Measurements on Ag2MoO4 (Fd-3m) find a = 9.26 Å (spinel). Within vdW-DF-cx, Ag2MoO4 in Fd-3m is found to have a lattice constant a of 9.257 Å.
Pr2Te4O11 in C2/c was studied in LDA, where its lattice constant a equals 12.483 Å, its lattice constant b equals 5.169 Å, its lattice constant c equals 16.075 Å and its cell angle β equals 106.61 degrees.
In the lab, Rb2S (Fm-3m) shows a volume of 37.31 Å³/atom (diffraction). antifluorite Rb2S in Fm-3m was studied in rev-vdW-DF2, where its volume equals 38.4 Å³/atom.
When FeBO3 (R-3c) is measured, the volume is 8.95 Å³/atom (diffraction). calcite-type FeBO3 in R-3c was studied in LAK, where its volume equals 9.2 Å³/atom.